DFT-r2SCAN predicts that alpha-calcium tetraborate has a cell length b of 9.876 Å, a c-axis lattice parameter of 14.391 Å and a lattice parameter β of 121.35 deg. DFT-PBE gives Rb2Zn3(SeO3)4 (space group P21/c, #14) a cell length b of 7.340 Å, a c-axis lattice parameter of 15.189 Å and a lattice parameter β of 94.86 deg. In experiments on RhSi (P21/c), a = 4.588, b = 4.568, c = 5.535 Å (on the paper's own axes). DFT-HSE06 predicts that rhodium monosilicide (RhSi) (space group P21/c, #14) has a cell length b of 4.543 Å, a c-axis lattice parameter of 5.531 Å and a lattice parameter β of 115.64 deg. In experiments on Ca2Fe2O5 (Pnma), a = 5.39, b = 14.68, c = 5.64 Å (diffraction, on the paper's own axes). DFT-PBEsol predicts that brownmillerite dicalcium ferrite has a cell length b of 14.608 Å and a c-axis lattice parameter of 5.504 Å. DFT-PBE predicts that Pb2V2O5(SeO3)2 (space group P-1, #2) has a cell length b of 7.299 Å, a c-axis lattice parameter of 10.091 Å, a lattice parameter β of 93.16 deg and a γ of 95.39 deg. DFT-PBEsol predicts that RbBiGeS4 (space group P21/c, #14) has a cell length b of 6.748 Å and a lattice parameter β of 107.86 deg. As measured, SiP (Cmc21) has a = 3.526, b = 20.563, c = 13.666 Å (293 K, diffraction, on the paper's own axes). DFT-PBE predicts that o-silicon monophosphide (remark: it relaxed far from the starting structure) has a cell length b of 20.569 Å and a c-axis lattice parameter of 15.898 Å. Measurements on Ba3P3O10Cl (Pca21) find a = 14.277, b = 5.597, c = 14.159 Å (293 K, diffraction, on the paper's own axes). DFT-r2SCAN gives Ba3P3O10Cl (space group Pca21) a cell length b of 5.608 Å and a c-axis lattice parameter of 14.198 Å.